Simulation summary

Sn2P2Te5 in P-3m1, on the lattice of Ge2P2Te5; r2SCAN+rVV10 (remark: without LO-TO splitting); highest phonon wavenumber at q = 0 (without LO–TO splitting): 263 cm-1
Ba2HgCu in R3m; MACE-MPA-0 (machine-learned potential) (remark: without LO-TO splitting); highest phonon wavenumber at q = 0 (without LO–TO splitting): 107 cm-1
La4Sc intermetallic in R-3m, #166, at p = 0.5 GPa; r2SCAN meta-GGA (remark: without LO-TO splitting); highest phonon wavenumber at q = 0 (without LO–TO splitting): 149 cm-1
YAgSSe in Cmm2, #35; HSE06 hybrid DFT (remark: without LO-TO splitting); highest phonon wavenumber at q = 0 (without LO–TO splitting): 293 cm-1
Hf2ZrS2Se4 in C2/m, #12; rVV10 (remark: without LO-TO splitting); highest phonon wavenumber at q = 0 (without LO–TO splitting): 294 cm-1
TiPd7 in Fm-3m; SevenNet-l3i5 (machine-learned potential) (remark: without LO-TO splitting); highest phonon wavenumber at q = 0 (without LO–TO splitting): 237 cm-1
ZrNbAl4 in F-43m, +1% biaxial strain in the (001) plane; GGA-PBEsol (remark: without LO-TO splitting); highest phonon wavenumber at q = 0 (without LO–TO splitting): 512 cm-1
calcium magnesium copper phosphide Ca3Mg2Cu2P4 in P-3m1, #164; GGA-PBEsol (remark: without LO-TO splitting); highest phonon wavenumber at q = 0 (without LO–TO splitting): 363 cm-1
Li3AlP2 in Ibam; r2SCAN meta-GGA (remark: without LO-TO splitting); highest phonon wavenumber at q = 0 (without LO–TO splitting): 514 cm-1
ordered Ge0.25Si0.75 in P2/m, #10, -1.5% (010) biaxial strain, out-of-plane dimension fixed; optB88-vdW (remark: without LO-TO splitting); highest phonon wavenumber at q = 0 (without LO–TO splitting): 506 cm-1; vs expt.: Ge0.25Si0.75 (diamond-type random alloy, Fd-3m): highest zone-centre phonon = 502 cm⁻¹ (film, 300 K, Raman scattering)
W2Ni intermetallic in I4/mcm, #140; AM05 (remark: without LO-TO splitting); highest phonon wavenumber at q = 0 (without LO–TO splitting): 371 cm-1
B20 ruthenium monosilicide, +1% uniaxial deformation along [110]; PET-MAD-S 1.6 (machine-learned potential) (remark: without LO-TO splitting); highest phonon wavenumber at q = 0 (without LO–TO splitting): 406 cm-1
lithium barium strontium arsenide Li2BaSrAs2 in P-3m1, #164; N12 (remark: without LO-TO splitting); highest phonon wavenumber at q = 0 (without LO–TO splitting): 352 cm-1
calcium bismuth tin oxide CaBi2SnO6 in R3, #146; HSE06 hybrid DFT (remark: without LO-TO splitting); highest phonon wavenumber at q = 0 (without LO–TO splitting): 633 cm-1
zircon-type ZrSiO4, +1% (110) biaxial strain; r2SCAN meta-GGA (remark: without LO-TO splitting); highest phonon wavenumber at q = 0 (without LO–TO splitting): 999 cm-1; vs expt.: unstrained ZrSiO4 (zircon, tetragonal, I41/amd): highest zone-centre phonon = 1008 cm⁻¹ (Raman spectroscopy)
RbGaSbH in P3m1, #156; GGA-PBEsol (remark: without LO-TO splitting); highest phonon wavenumber at q = 0 (without LO–TO splitting): 1560 cm-1
Ba2ZnIn3 in Cm; PET-MAD-S 1.6 (machine-learned potential) (remark: without LO-TO splitting); highest phonon wavenumber at q = 0 (without LO–TO splitting): 136 cm-1
TaAlCu4 intermetallic in F-43m, #216; r2SCAN meta-GGA (remark: without LO-TO splitting); highest phonon wavenumber at q = 0 (without LO–TO splitting): 373 cm-1
ordered AlAs0.25Sb0.75 in P3m1, #156; PET-OMat-S (machine-learned potential) (remark: without LO-TO splitting); highest phonon wavenumber at q = 0 (without LO–TO splitting): 345 cm-1
ThCr2Si2-type SrCo2Si2 in I4/mmm, #139, +1% (001) biaxial strain; HSE12 (remark: without LO-TO splitting); highest phonon wavenumber at q = 0 (without LO–TO splitting): 401 cm-1
RbBrF2 in R-3m, -2.25% biaxial strain in the (0001) plane, other dimensions held; HSE06 hybrid DFT (remark: without LO-TO splitting); highest phonon wavenumber at q = 0 (without LO–TO splitting): 482 cm-1
HfZr2 intermetallic in P6/mmm, #191, -0.5% (0001) biaxial strain; GGA-PBEsol (remark: without LO-TO splitting); highest phonon wavenumber at q = 0 (without LO–TO splitting): 169 cm-1
Sc2VMoGa2 intermetallic in P-4m2, #115; PET-OMat-S (machine-learned potential) (remark: without LO-TO splitting); highest phonon wavenumber at q = 0 (without LO–TO splitting): 256 cm-1
aluminum gallium nitride Al2GaN3 in R3, #146; r2SCAN meta-GGA (remark: without LO-TO splitting); highest phonon wavenumber at q = 0 (without LO–TO splitting): 727 cm-1